First-principles data

## Sr2Ag2In (space group C2/c), (010) surface, 12.2 Å film
DFT-PBEsol results
vacuum work function: 2.97 eV

## (100) Co6Pd surface (space group I4/mmm), 6.3 Å thin film
DFT-PBEsol results
net spin moment: 1.55 μ_B/atom

## 6H-SiC (space group P63mc), Mo substituting for Si (site 3 of 3), 1 in 24
optB88-vdW results
calculated widest gap in the density of states around EF: 1.104 eV
calculated energy of the lowest unoccupied state relative to the highest occupied state: 0.130 eV
expt.: undoped SiC (6H, P63mc): band gap = 2.86 eV (300 K)

## YCoSi (space group P4/nmm), neutral Y monovacancy, cell size N_atoms = 24
DFT (LDA) results
electronic density of states near the Fermi level (within about 0.4 eV): 0.792 states/eV per atom

## KP2BiS6 (space group P21)
DFT (LDA) results
calculated widest gap in the density of states around EF: 2.104 eV
calculated energy of the lowest unoccupied state relative to the highest occupied state: 2.104 eV
expt.: optical gap = 2.3 eV (give or take 0.1, at room temperature, by diffuse reflectance, on a powder)

## K2CuNiF6 (space group I4/mmm), Zn incorporated on the Cu sublattice, 1/4 substitution
DFT-PBEsol results
ΔE_sub: -2.11 eV

## PNO (space group I212121), neutral O interstitial, 48-atom cell, μi = μi(pure element)
optB86b-vdW results
remark: doubtful: it includes the strain energy of another functional's geometry
formation energy E_f: 1.02 eV

## Nb3N (space group Pnma), Ti incorporated on the Nb sublattice (14-fold site), 1/24 substitution
DFT-PBEsol results
electronic density of states near the Fermi level (within about 0.4 eV): 0.561 states/eV per atom

## SrMg4Ga2 (space group Cmmm), (100) surface, 4.5 Å film
DFT-PBEsol results
surface energy per unit area: 0.85 J/m2

## (100) U2Pt2In surface (space group P4/mbm), 3.8 Å thin film
DFT-r2SCAN results
remark: not the ground state
net spin moment: 1.22 μ_B/atom

## ordered In0.5Ga0.5Te, Zn incorporated on the In sublattice in a sheet, 1/9 substitution
r²SCAN+rVV10 results
remark: doubtful
vacuum work function: 5.45 eV

## (100) Cu2MnSiS4 surface (space group I-42m), 7.9 Å thin film
HISS results
electron affinity (EA): 6.75 eV

## (001) Ti2RhSi2 surface (space group C2/m), 7.9 Å thin film
DFT-PBEsol results
vacuum work function: 3.90 eV

## GaAl2N3 (space group C2/m), neutral Ga-on-Al antisite (site 1 of 2), 48-atom cell, from the pure elements
DFT-PBEsol results
remark: doubtful: the cell isn't fully relaxed
formation energy E_f: 2.51 eV

## LiZrSe2, (11-20)-oriented film, ~11 Å thick, outermost Se replaced by Te
MGGAC results
vacuum work function: 4.59 eV

## Ti2Mo5 (space group R-3m)
PET-MAD-S 1.6 (machine-learned potential) results
elastic tensor component C44: 84.77 GPa
Poisson's ratio (Hill): 0.316
vL (polycrystal): 5.595 km s⁻¹
shear sound speed (polycrystalline): 2.899 km s⁻¹
elastic Debye temperature θD: 385.4 K